DFT results

GaSn3C3N (Pm) / DFT-HSE06 / calculated minimum direct energy gap: 1.424 eV
Ga2AlP2Sb (P3m1), at 6 GPa / HSEsol / calculated minimum direct energy gap: 0.677 eV
CdZn2Te3 (P31m) / HSEsol / calculated minimum direct energy gap: 1.728 eV
Zn2SeTe (P3m1) / RS-DDH / calculated minimum direct energy gap: 1.459 eV [expt.: ZnSe0.5Te0.5 (alloy, F-43m): band gap 2.3 eV]
Zn2GeSiN4 (I-4) / DD-RSH-CAM / calculated minimum direct energy gap: 4.706 eV
ScAlN2 (Pmmn), uniaxial strain ∥ [100]: +1.5% / WC / calculated minimum direct energy gap: 0.852 eV
Sc2GaN3 (I4/mmm), (001) in-plane biaxial strain of +2% / DFT-r2SCAN / calculated minimum direct energy gap: 0.927 eV
CN (Pnnm), (010) in-plane biaxial strain of -0.5% / DFT (LDA) / calculated minimum direct energy gap: 4.699 eV
YGaAlN3 (P63mc) / SCAN+rVV10 / calculated minimum direct energy gap: 2.590 eV
MgSeO4 (Cmcm) / DFT-PBEsol / calculated minimum direct energy gap: 3.247 eV
InAl4P3As2 (Imm2), (001) in-plane biaxial strain of -3.6% / DFT-HSE06 / calculated minimum direct energy gap: 2.279 eV / ΔE vs. the undeformed cell: 23.73 meV/atom / mean in-plane stress σ_∥ (positive = tensile): -4.891 GPa
AgSbS2 (Pnma) / HSE06+D3(BJ) / calculated minimum direct energy gap: 2.177 eV / hole effective mass (harmonic mean over directions): 1.312 m0 / G_H: 8.68 GPa / VRH Young's modulus: 24.55 GPa / Poisson's ratio from the Hill-averaged bulk and shear moduli: 0.414 / longitudinal wave speed c_L in a polycrystal: 3.276 km/s [expt.: AgSbS2 (miargyrite, monoclinic, Cc): band gap 1.72 eV (powder, diffuse reflectance spectroscopy)]
In4AsSb3 (Pmm2) / DFT-HSE06 / calculated minimum direct energy gap: 0.205 eV
ZnPbSn2P3Sb (P1), (100)-plane biaxial strain: +1%, cell clamped out of plane / DFT-HSE06 / calculated minimum direct energy gap: 1.106 eV
zinc-blende ZnSe (F-43m), uniaxial strain ∥ [111]: -1.5% / DSH / calculated minimum direct energy gap: 2.796 eV [expt.: unstrained ZnSe (F-43m): band gap 2.82 eV]
AlPSnS (P3m1) / r2SCAN+D3(BJ) / calculated minimum direct energy gap: 1.322 eV